Calculated properties

MACE-MPA-0 (machine-learned potential) run on WIr₃Ni₄ (space group I4/mmm) (remark: without LO-TO splitting) finished: highest optical phonon frequency at Γ = 233 cm⁻¹
PET-OMAD-S (machine-learned potential) run on CuGePS (space group R3m) (remark: without LO-TO splitting) finished: highest optical phonon frequency at Γ = 397 cm⁻¹
EAM (force field) run on Fe₄Pt₂Au₃ (space group Imm2) (remark: without LO-TO splitting) finished: highest optical phonon frequency at Γ = 252 cm⁻¹
CHGNet 0.3.0 (machine-learned potential) run on zirconium dodecaboride (space group Fm-3m) (remark: without LO-TO splitting) finished: highest optical phonon frequency at Γ = 922 cm⁻¹ [experiment: highest zone-centre phonon = 1090 cm⁻¹ (single crystal, polarised Raman scattering)]